* Sr3Hf2Se7 (I4/mmm): DFT-HSE06 density 5.696 g/cc, mean nearest-neighbor separation 2.743 Å, length of lattice vector a 5.153 Å, unit-cell edge length c 25.75 Å, average distance from the Sr site to its first coordination shell 3.518 Å
* Ti3Nb3Ir2 (Pmm2): r²SCAN+D3(BJ)-ATM+SOC D(E) averaged from about 0.2 eV below to about 0.2 eV above EF 0.801 states/eV per atom
* gallium tantalate (GaTaO4) (Pnc2): RPA@r²SCAN total-energy difference E − E(ordered P2/c) 27.38 meV/atom
* Y2Zr2BiSb (Cmcm): SevenNet-0 (machine-learned potential) average volume per atom 26.1 Å³ per atom
* Ca4Ni4Al (C2/m), (010) in-plane biaxial strain of +0.75%: DFT-HSE06 average volume per atom 20.9 Å³ per atom
* Au4MnTe4 (I-42m): DFT-r2SCAN D(E) averaged from about 0.2 eV below to about 0.2 eV above EF 0.424 states/eV per atom, spin polarization P close to the Fermi level 22.12 %, largest on-site spin moment 4.365 Bohr magnetons
* ZrTiSi (P-62m): DFT-HSE06 (remark: without LO-TO splitting) ω_max(Γ) 446 cm⁻¹
* Bi2Te3-type indium(III) telluride, +2.25% strain along the [11-20] axis, no transverse cell relaxation: OFR2 theoretical band gap 0.00 eV [expt.: unstrained In2Te3 (high-temperature, sphalerite, F-43m): band gap = 1.04 eV (298 K)]
* Bi4SeS2 (R-3m): DFT-HSE06 (remark: doubtful: it includes the strain energy of another functional's geometry) formation energy -0.21 eV/atom
* Au2AgZn (P4/mmm): DFT-PBEsol average volume per atom 16.0 Å³ per atom
* Y4Au3Zn (P4/mmm), -1% biaxial strain in the (001) plane: PET-OMAD-S (machine-learned potential) strain energy per atom 1.604 meV/atom, average of the two in-plane principal stresses (tension taken as positive) -1.154 GPa
* Mg4La2PtCd (Amm2): r²SCAN+SOC average volume per atom 25.0 Å³ per atom
* VSn2PtS8 (P-3m1), spins ferromagnetic: rev-vdW-DF2 formation energy -0.57 eV/atom
* C8H2I4O4 (C2/m): r²SCAN+D3(BJ) hole effective mass mh* harmonically averaged over directions 1.683 mₑ, G_VRH 5.67 GPa, VRH-averaged elastic modulus E 14.87 GPa, polycrystalline Poisson's ratio ν (Hill average) 0.312
* Li2O (Pnma), +3% biaxial strain in the (100) plane, other dimensions held: GLLB-SC theoretical band gap 8.83 eV [expt.: unstrained Li2O (Fm-3m): optical gap = 6.6 eV (optical absorption)]
* Mo2V2C3 (R3m): DFT-r2SCAN average volume per atom 10.5 Å³ per atom
* Ga7P5Sb2 (R3m): GFN1-xTB (tight binding) lowest zone-centre optic mode frequency (negative when imaginary) 23.18 cm⁻¹
* Mn2Al (I4/mmm), (110) in-plane biaxial strain of -1%: DFT-r2SCAN average volume per atom 11.1 Å³ per atom
* NiAs-type MgTe (P63/mmc), +4.5% biaxial strain in the (0001) plane, other dimensions held: DFT (LDA) theoretical minimum direct band gap 1.030 eV [expt.: unstrained MgTe (F-43m): band gap = 3.6 eV]
* Na2ThAs2 (P-3m1), on the lattice of Na2ThP2: DFT-r2SCAN G_VRH 32.35 GPa, VRH-averaged elastic modulus E 83.37 GPa, c11 119.4 GPa, c12 45.19 GPa, c13 44.11 GPa
* PuZn2 (Fd-3m): DFT (LDA) bulk modulus B 92 GPa
* Sr3PbO4 (Pm-3m): DFT-PBEsol lowest zone-centre optic mode frequency (negative when imaginary) -140.4 cm⁻¹, average high-frequency dielectric constant 6.579, directionally averaged long-wavelength refractive index 2.565, ne − no 0.000
* calcium zirconate (CaZrO3) (P4/mbm): DFT-PBEsol (remark: without LO-TO splitting) ω_max(Γ) 755 cm⁻¹
* Ru6Cu2IrCo6 (Cm), +1.6% strain along the [001] axis, no transverse cell relaxation: DFT-PBEsol (remark: not the ground state) D(E) averaged from about 0.4 eV below to about 0.4 eV above EF 1.356 states/eV per atom, spin polarization P close to the Fermi level -13.30 %, largest on-site spin moment 1.440 Bohr magnetons, strain energy per atom 4.365 meV/atom, uniaxial stress σ (positive in tension) 7.116 GPa